DFT results

* W2Mo4C3Si3 (space group P321, No. 150): DFT (PBEsol) density of states within about 0.4 eV of the Fermi level 0.450 states/eV per atom, energy of mixing from Mo2CSi and W2CSi in the P-6m2 structure -3.365 meV/atom
* C15 ZrZn2 (space group Fd-3m): rev-vdW-DF2 density of states within about 0.4 eV of the Fermi level 0.968 states/eV per atom
* TaNbCN (space group Pm), O substituting for C (next to 2 Nb and 4 Ta), 25% O: DFT (PBE) density of states within about 0.4 eV of the Fermi level 0.344 states/eV per atom
* Ta3Br6Cl2, 2D slab: DFT-LDA (remark: doubtful: the average over energy may be far from the value at the Fermi level itself, and can even change the other way) density of states within about 0.4 eV of the Fermi level 0.255 states/eV per atom
* TaTiSi4 (space group F222, No. 22), Sc on the Ta site, dopant: Sc, 25%: rSCAN density of states within about 0.4 eV of the Fermi level 0.263 states/eV per atom
* L12 Pd3Cu: DFT (PBE) density of states within about 0.4 eV of the Fermi level 1.017 states/eV per atom, shear modulus (Hill average) 52.48 GPa, Young's modulus (Hill average) 142.3 GPa, highest zone-centre vibration of the computed cell 222.1 cm⁻¹, Drude plasma energy (mean over directions) 6.484 eV, resistivity times mean free path, ρλ (mean over directions) 6.298 10⁻¹⁶ Ω m²
* AgInI4 (space group P-3m1): DFT-LDA density of states within about 0.4 eV of the Fermi level 0.739 states/eV per atom
* AgNi2Pt6Fe3 (space group C2/m, No. 12): DFT (r2SCAN) density of states within about 0.4 eV of the Fermi level 0.617 states/eV per atom, spin polarisation near the Fermi level -52.84 %, largest spin moment on one atom 3.465 μB, energy of mixing from FePt2Ni and FePt2Ag in the P4/mmm structure 12.65 meV/atom
* NbS2 (space group P63/mmc): DFT-LDA (remark: doubtful) density of states within about 0.4 eV of the Fermi level 0.677 states/eV per atom
* AlMg7 (space group P-6m2, No. 187), neutral Mg monovacancy (site 3 of 3), calculated in a cell of 48 atoms: revPBE density of states within about 0.4 eV of the Fermi level 0.414 states/eV per atom
* Al5AgTa2 (space group P4/mmm, No. 123), Pt on the Ag site, 1 out of 4: revPBE density of states within about 0.4 eV of the Fermi level 0.458 states/eV per atom
* GaBSb2 (space group R3m, No. 160), Se on the Sb site (next to 3 B and 1 Ga), 1 out of 14: DFT (r2SCAN) density of states within about 0.4 eV of the Fermi level 0.137 states/eV per atom
* alpha-SnO (space group P4/nmm), neutral Sn vacancy, 32-atom cell: DFT (PBEsol) density of states within about 0.4 eV of the Fermi level 0.123 states/eV per atom
* Al4CoLa (space group Pmma, No. 51): DFT (PBE) density of states within about 0.4 eV of the Fermi level 0.291 states/eV per atom
* TaTi2HfSi8 (space group Pm, No. 6): DFT (r2SCAN) density of states within about 0.4 eV of the Fermi level 0.335 states/eV per atom
* InMgMn6C2 (space group Fm-3m, No. 225): DFT (PBEsol) density of states within about 0.4 eV of the Fermi level 0.941 states/eV per atom, spin polarisation near the Fermi level -27.73 %, shear modulus (Hill average) 96.47 GPa, largest spin moment on one atom 1.619 μB, energy of mixing from Mn3InC and Mn3MgC in the Pm-3m structure -4.697 meV/atom, transverse speed of sound in a polycrystal 3.666 km/s
* Ga2AsBi (space group R3m, No. 160): DFT (PBEsol) density of states within about 0.4 eV of the Fermi level 0.090 states/eV per atom
* Pd4TiTe6Se4 (space group P3m1, No. 156): r2SCAN+rVV10 density of states within about 0.4 eV of the Fermi level 0.455 states/eV per atom
* β-manganese dioxide (space group P42/mnm, No. 136): DFT (PBEsol) density of states within about 0.4 eV of the Fermi level 0.267 states/eV per atom, largest spin moment on one atom 2.136 μB; vs measured: ordered moment = 2.34 μB (for Mn)
* Zr3HfN4 (space group Pm-3m, No. 221), O on the N site (next to 6 Zr), 1 out of 16: DFT (r2SCAN) density of states within about 0.4 eV of the Fermi level 0.299 states/eV per atom
* Sn2Cd2Ni3 (space group C2/m, No. 12), In on the Sn site, dopant: In, 10%: DFT-LDA density of states within about 0.4 eV of the Fermi level 0.609 states/eV per atom
* Ge3C (space group R3m, No. 160), Sb on the Ge site (next to 3 C), 1 out of 21: DFT (PBE) density of states within about 0.4 eV of the Fermi level 0.143 states/eV per atom
* RhLi4H4 (space group I4/m, No. 87), O on the H site, 1 out of 16: DFT (PBE) density of states within about 0.4 eV of the Fermi level 0.134 states/eV per atom
* Ti5HfN6 (space group P-1, No. 2), O on the N site (next to 2 Hf and 4 Ti), 1 out of 12: DFT (PBEsol) density of states within about 0.4 eV of the Fermi level 0.405 states/eV per atom
* Pt2CoFe (space group Cmmm, No. 65), Ni on the Co site (next to 2 Co, 2 Fe and 8 Pt), dopant: Ni, 12.5%: DFT (PBEsol) density of states within about 0.4 eV of the Fermi level 1.005 states/eV per atom, spin polarisation near the Fermi level -45.39 %, net spin moment of the cell 43.19 μB, largest spin moment on one atom 3.003 μB
* AlTa (space group P4/mmm, No. 123), neutral Ta monovacancy, calculated in a cell of 32 atoms: DFT (PBE) density of states within about 0.4 eV of the Fermi level 0.487 states/eV per atom
* orthorhombic platinum silicide, Al on the Si site, dopant: Al, 25%: DFT (r2SCAN) density of states within about 0.4 eV of the Fermi level 0.197 states/eV per atom
* NbSi2C3 (space group P3m1, No. 156), neutral Si monovacancy (site 1 of 2), calculated in a cell of 24 atoms: BLYP (remark: doubtful) density of states within about 0.4 eV of the Fermi level 0.415 states/eV per atom
* C14 YOs2 (space group P63/mmc): rev-vdW-DF2 density of states within about 0.4 eV of the Fermi level 0.920 states/eV per atom
* TiGeSi (space group Fdd2, No. 43): DFT-LDA density of states within about 0.4 eV of the Fermi level 0.358 states/eV per atom
* Ni3CoSi8 (space group Pm-3m, No. 221), Ag on the Ni site, 1 out of 6: DFT (PBE) density of states within about 0.4 eV of the Fermi level 0.256 states/eV per atom
* CuAl2 (space group P-3m1, No. 164), Zn on the Al site, dopant: Zn, 25%: DFT (r2SCAN) density of states within about 0.4 eV of the Fermi level 0.294 states/eV per atom